CaNi4B (P6/mmm): theory against experiment

### Lattice constant a
| source | value | notes |
|---|---|---|
| measured | 5.066 Å | diffraction |
| r²SCAN | 4.994 Å | calculated |
| PBE | 5.028 Å | calculated |

### Lattice constant c
| source | value | notes |
|---|---|---|
| measured | 6.844 Å | diffraction |
| PBE | 6.839 Å | calculated |
| r²SCAN | 6.777 Å | calculated |

### Volume
| source | value | notes |
|---|---|---|
| measured | 12.68 Å³/atom | diffraction |
| PBEsol | 12.04 Å³/atom | calculated |
| r²SCAN | 12.2 Å³/atom | calculated |
| PBE | 12.48 Å³/atom | calculated |